First-principles data

compound & space group & theory & remark & highest Γ-point phonon frequency [1/cm] & measured \\
\hline
potassium fluoride & Fm-3m, #225 & PET-OMAD-S (machine-learned potential) & without LO-TO splitting & 175 & highest zone-centre phonon 185.8 cm⁻¹ \\